Computed values

Task: estimate the r2SCAN+D3(BJ) result for InGaPAs in I4̄m2 (remark: doubtful: it includes the strain energy of another functional's geometry).
Answer: E_form -0.38 eV atom⁻¹

Task: estimate the SevenNet-l3i5 (machine-learned potential) result for SnPbO₃ in R3̄ (+3% [11̄00] uniaxial strain).
Answer: V/N 17.1 Å^3/atom
In experiments on unstrained SnPbO3 (Fd-3m), the volume is 15.39 Å³/atom (diffraction).

Q: What does mBJ give for Al₂SrBaF₁₀ in Imm2?
A: The calculated band gap is 8.94 eV.

Q: What does DFT-HSE06 give for Al₂Ba₂O₅ in P4/mmm?
A: The average electron effective mass is 0.66 m_0.

Task: estimate the DFT-r2SCAN result for NaHSe in P21/m (+2.25% shear strain between [001] and [010]) (remark: doubtful).
Answer: hole effective mass m_h* harmonically averaged over directions 0.730 m_0

Q: What does rev-vdW-DF2 give for HfAg₂Cl₆ in R3̄?
A: The min. optical phonon freq. at Γ (imag. as negative) is 19.51 1/cm.

Q: What does DFT-PBEsol give for InNi₃ in I4/mmm?
A: The B_0 is 178 GPa.

Q: What does SG4 give for Ga₄N₂PAs in Pmm2?
A: The density of states within about 0.2 eV of the Fermi energy is 0.065 states/eV per atom.

Task: estimate the MACE-MPA-0 (machine-learned potential) result for In₅RhHf in P4/mmm.
Answer: G_VRH 32.73 GPa, E_VRH 86.37 GPa, C11 120.8 GPa, C12 50.05 GPa, C13 64.81 GPa and C33 117.5 GPa

Task: estimate the HSE06+D3 result for InAl₃S₄F₄ in P3m1.
Answer: density 2.756 g cm⁻³, nearest-neighbor distance averaged over all atoms 1.917 Å, unit cell dimension a 7.423 Å and average In-site bond length (first coordination sphere) 1.981 Å

Q: What does DFT-r2SCAN give for Pb₅Ge₄Si₇ in Pm (same cell size and shape as Sn₅Ge₄Si₇)?
A: The density of states within about 0.4 eV of the Fermi energy is 0.248 states/eV per atom.

Q: What does SevenNet-l3i5 (machine-learned potential) give for In₃Cu₁₂Fe in P4/mmm?
A: The V/N is 13.8 Å^3/atom.

Q: What does DFT-r2SCAN give for W₈Ta₂Hf in C2/m?
A: The minimum first-shell distance around Ta is 2.739 Å and the maximum distance from Ta to its first-shell neighbors is 3.258 Å.

Task: estimate the EAM (force field) result for NiCuTi₄ in P4/mmm (remark: doubtful: it relaxed to a cell whose proportions differ from the given one's by over 8%).
Answer: B_0 114 GPa

Task: estimate the HSE06+D3 result for C₂H₆Cl₅SeTa in Cmc2₁ (pressurized to 1 GPa).
Answer: calculated minimum vertical band gap 3.242 eV and hole effective mass m_h* harmonically averaged over directions 4.399 m_0

Q: What does DFT-r2SCAN give for ZrSi₃CGe₃ in P3m1?
A: The density is 4.245 g cm⁻³, the nearest-neighbor distance averaged over all atoms is 2.234 Å, the unit cell dimension a is 3.843 Å, the cell parameter along the c axis is 12.40 Å and the average of the 3 shortest interatomic distances from the Zr site is 2.242 Å.

Q: What does DFT-r2SCAN give for Ca₃As₂ in P6₃/mmc?
A: The V/N is 33.0 Å^3/atom.

Q: What does optB88-vdW give for SnMg₆SiNF in F4̄3m (uniaxial ε_[111] = -2.4%, ε_⊥ = 0)?
A: The elastic strain energy is 4.160 meV atom⁻¹ and the uniaxial stress (tension positive) is -3.057 GPa.

Task: estimate the DFT-r2SCAN result for Sn₆AgCu₂ in C2/m (same cell size and shape as Au₂AgSn₆) (remark: doubtful: the k-mesh, or the interpolation on it, may be too coarse).
Answer: density of states within about 0.2 eV of the Fermi energy 0.397 states/eV per atom

Q: What does DFT-HSE06 give for Pd₄TiGe₃ in I4/mmm?
A: The B_0 is 149 GPa.

Task: estimate the DFT-PBEsol result for Au₃Co₃Fe in Cm.
Answer: magnetic moment 1.11 μB/atom

Q: What does DFT (LDA) give for Al₃Pt₂ in P3̄m1 (+1.2% [0001] uniaxial strain)?
A: The V/N is 15.7 Å^3/atom.

Q: What does PET-OMat-S+D3(BJ) (machine-learned potential) give for Ga₂Te₅ in I4/m (+2% [100] uniaxial strain)?
A: The elastic strain energy is 1.677 meV atom⁻¹ and the uniaxial stress (tension positive) is 0.865 GPa.

Task: estimate the MS1 result for BaSeBr in Immm.
Answer: average electron effective mass 0.57 m_0

Task: estimate the GFN1-xTB (tight binding) result for Ti in P6/mmm (+1% [0001] uniaxial strain).
Answer: elastic strain energy 1.537 meV atom⁻¹ and uniaxial stress (tension positive) 2.083 GPa

Task: estimate the DFT (LDA) result for tausonite (TiSrO₃) ([001], [110] shear strain component = +3%).
Answer: average electron effective mass 0.52 m_0
In the lab, TiSrO3 (Pm-3m) shows an electron mass of 1.8 mₑ (roughly, a density-of-states mass, at light doping, below 9 K, from the electronic specific heat, on Nb-doped single crystals).

Task: estimate the PBEsol+DMFT result for WFe2Ni in P4/mmm.
Answer: largest lasting magnetic moment of any d shell in the paramagnetic regime 0.504 Bohr magnetons, instantaneous d-shell moment (maximum over sites) 1.821 Bohr magnetons and m*/m_band 1.664

Q: What does DFT-r2SCAN give for InAl₅P₂Bi₄ in Cm?
A: The average of the 4 shortest interatomic distances from the Bi site is 2.738 Å.

Q: What does DFT-HSE06 give for NiGd₂BaO₅ in Immm?
A: The highest spin moment of any atom is 6.850 Bohr magnetons.

Task: estimate the DFT-PBEsol result for TiTaCo3Cu in R3m.
Answer: V/N 12.2 Å^3/atom

Task: estimate the DFT-PBEsol result for Bi₂Ir in C2/m.
Answer: θ_D from elastic constants 125.4 K

Q: What does N12 give for Pb₃O₄ in P2₁/c?
A: The calculated band gap is 1.81 eV.
Measurements on Pb3O4 (red lead, P42/mbc) find a band gap of 2.14 eV.